Simulation summary

crystal; space group; system; theory; result; experimental value
D019 Fe₃Ga; -; (0001) plane strained biaxially by +1.5%; PBEsol; "cell length a 5.170 Å; c lattice constant 4.076 Å; density 8.351 g/cm³; average nearest-neighbor distance 2.493 Å; shortest center-to-vertex distance in the Ga coordination polyhedron 2.566 Å; largest Ga–ligand distance in the first coordination shell 2.586 Å"; -
ordered Mg₁.₅Cd₀.₅SnO₃; P4mm, tetragonal; -; r2SCAN+rVV10; "cell length a 3.922 Å; c lattice constant 12.52 Å; density 4.473 g/cm³; average nearest-neighbor distance 2.061 Å"; -
Mg₃BN₃ (magnesium boronitride); P4/mmm, tetragonal; -; HSE06; "cell length a 3.076 Å; c lattice constant 7.859 Å; density 2.807 g/cm³; average nearest-neighbor distance 1.747 Å; shortest center-to-vertex distance in the N coordination polyhedron 1.338 Å; largest N–ligand distance in the first coordination shell 2.175 Å"; Mg3BN3 (tetragonal, high-pressure phase): density 2.8 g/cm³ (calculated from lattice parameters)
AgAu₅In₄Sb₄; P-1, triclinic; at 1.5 GPa; r2SCAN; "cell length a 6.811 Å; b-axis length 6.831 Å; c lattice constant 8.179 Å; density 10.22 g/cm³; average nearest-neighbor distance 2.734 Å; shortest center-to-vertex distance in the In coordination polyhedron 2.753 Å"; -
B8 beryllium selenide; -; at 8 GPa; HSE06; "cell length a 3.412 Å; c lattice constant 5.389 Å; density 5.379 g/cm³; average nearest-neighbor distance 2.386 Å; shortest center-to-vertex distance in the Se coordination polyhedron 2.386 Å; largest Se–ligand distance in the first coordination shell 2.386 Å"; BeSe (zincblende, F-43m) at ambient pressure: density 4.32 g/cm³ (calculated density)
C₂₀H₁₇ClN₂O₄; P1, triclinic; at 8 GPa; HSE06+D3; "cell length a 4.962 Å; b-axis length 8.660 Å; c lattice constant 8.684 Å; density 1.917 g/cm³; average nearest-neighbor distance 1.152 Å; shortest center-to-vertex distance in the H coordination polyhedron 1.023 Å"; C20H17ClN2O4 (P1): a = 5.711, b = 9.011, c = 9.451 Å (single crystal, 296 K, single-crystal X-ray diffraction, on the paper's own axes)
MoNbAs₃; C2/m, monoclinic; (100) plane strained biaxially by -2.4%; r2SCAN; "cell length a 13.79 Å; b-axis length 3.224 Å; c lattice constant 9.807 Å; density 7.716 g/cm³; average nearest-neighbor distance 2.512 Å; shortest center-to-vertex distance in the Mo coordination polyhedron 2.488 Å"; -
LaCoH₅; Immm, orthorhombic; -; r2SCAN; "cell length a 3.814 Å; b-axis length 4.813 Å; c lattice constant 6.729 Å; density 5.455 g/cm³; average nearest-neighbor distance 1.717 Å; shortest center-to-vertex distance in the H coordination polyhedron 1.542 Å"; -
La₄PtO₈; Cmmm, orthorhombic; at 1.5 GPa; HSE06; "cell length a 5.483 Å; b-axis length 12.58 Å; c lattice constant 5.360 Å; density 7.891 g/cm³; average nearest-neighbor distance 2.124 Å; shortest center-to-vertex distance in the O coordination polyhedron 1.956 Å"; -
Cu2Bi2ZrO4Se2; I4/mmm; -; r2SCAN+D3(BJ); "cell length a 3.760 Å; c lattice constant 23.63 Å; density 8.531 g/cm³; average nearest-neighbor distance 2.345 Å"; -
ordered SnS₀.₅Se₀.₁₂₅Te₀.₃₇₅; C2/m, monoclinic; -; r2SCAN; "cell length a 14.10 Å; b-axis length 4.280 Å; c lattice constant 14.86 Å; density 5.789 g/cm³; average nearest-neighbor distance 2.928 Å; β (conventional cell) 100.0 degrees"; -
CuInSi₂O₆; R3, rhombohedral; (0001) plane strained biaxially by +0.5%; HSE06; "cell length a 4.820 Å; c lattice constant 14.59 Å; density 5.608 g/cm³; average nearest-neighbor distance 1.832 Å; shortest center-to-vertex distance in the Si coordination polyhedron 1.772 Å; largest Si–ligand distance in the first coordination shell 1.823 Å"; -
ordered InP₀.₄As₀.₄Sb₀.₂; C2, monoclinic; -; r2SCAN; "cell length a 13.64 Å; b-axis length 6.115 Å; c lattice constant 9.649 Å; density 5.285 g/cm³; average nearest-neighbor distance 2.606 Å; β (conventional cell) 134.9 degrees"; -
Ba₃Mg₂Cu₂Bi₄; P-3m1, trigonal; -; r2SCAN; "cell length a 4.786 Å; c lattice constant 17.87 Å; density 6.666 g/cm³; average nearest-neighbor distance 3.045 Å; shortest center-to-vertex distance in the Ba coordination polyhedron 3.554 Å; largest Ba–ligand distance in the first coordination shell 3.653 Å"; -
C12H14Ru; P212121; at 1.5 GPa; r2SCAN+D3(BJ); "cell length a 5.660 Å; b-axis length 7.652 Å; c lattice constant 19.18 Å; density 2.074 g/cm³; average nearest-neighbor distance 1.123 Å; shortest center-to-vertex distance in the H coordination polyhedron 1.080 Å"; C12H14Ru (P212121): a = 5.953, b = 7.958, c = 19.791 Å (single crystal, 100 K, single-crystal X-ray diffraction, on the paper's own axes)
Ni₃In₂Bi; P6/mmm, hexagonal; (0001) plane strained biaxially by +2.25%; r2SCAN; "cell length a 5.426 Å; c lattice constant 4.280 Å; density 9.351 g/cm³; average nearest-neighbor distance 2.662 Å; shortest center-to-vertex distance in the Bi coordination polyhedron 2.713 Å; largest Bi–ligand distance in the first coordination shell 2.713 Å"; -